{"formula": "NiGaGe2O6", "sg": "R3", "xc": "r2SCAN", "volume [Å³/atom]": 10}
{"formula": "rhombohedral ZrIrNiSn", "sg": "R3m", "xc": "PBEsol", "volume [Å³/atom]": 16}
{"formula": "tetragonal Ni5AgSe", "sg": "P4/mmm", "xc": "SevenNet-0 (machine-learned potential)", "volume [Å³/atom]": 13}
{"formula": "rhombohedral Sn4Ge5Si5", "sg": "R3m", "xc": "PET-OMat-S (machine-learned potential)", "volume [Å³/atom]": 26}
{"formula": "Al5N3PBi", "sg": "R3m", "xc": "PET-OMAD-S (machine-learned potential)", "volume [Å³/atom]": 15}
{"formula": "orthorhombic ordered Hg0.75Zn0.25S", "sg": "Amm2", "xc": "LDA", "volume [Å³/atom]": 23}
{"formula": "CoNi5", "sg": "Amm2", "xc": "PET-OMat-S (machine-learned potential)", "volume [Å³/atom]": 11}
{"formula": "orthorhombic Ce2Au2O2TeS", "sg": "Imma", "xc": "r2SCAN", "volume [Å³/atom]": 20}
{"formula": "triclinic C48H20Cl4", "sg": "P-1", "case": "at 4 GPa", "xc": "PET-MAD-S 1.6+D3(BJ) (machine-learned potential)", "volume [Å³/atom]": 9, "experimental value": "C48H20Cl4 (P-1) at ambient pressure: volume 10.75 Å³/atom (200 K, diffraction)"}
{"formula": "TeI4", "sg": "I41/amd", "case": "+0.75% uniaxial strain along [001]", "xc": "r2SCAN+D3(BJ)", "volume [Å³/atom]": 43}
{"formula": "hexagonal zirconium monoxide", "sg": "P-62m", "case": "at 15 GPa", "xc": "r2SCAN", "volume [Å³/atom]": 12, "experimental value": "ZrO (Fm-3m) at ambient pressure: volume 12.33 Å³/atom (diffraction)"}
{"formula": "hexagonal Zr6PdSe2", "sg": "P-62m", "xc": "HSE06", "volume [Å³/atom]": 20}
{"formula": "Y2FeAu", "sg": "P4/mmm", "case": "-0.75% biaxial strain in the (001) plane", "xc": "SevenNet-0 (machine-learned potential)", "volume [Å³/atom]": 22}
{"formula": "NiPtAl2", "sg": "P4/mmm", "xc": "PET-OMat-S (machine-learned potential)", "volume [Å³/atom]": 14}
{"formula": "cubic cesium silver bismuth bromide", "sg": "Fm-3m", "xc": "SCAN", "volume [Å³/atom]": 36}
{"formula": "cubic Ru3Ge", "sg": "Pm-3m", "xc": "rVV10", "remark": "doubtful", "volume [Å³/atom]": 15}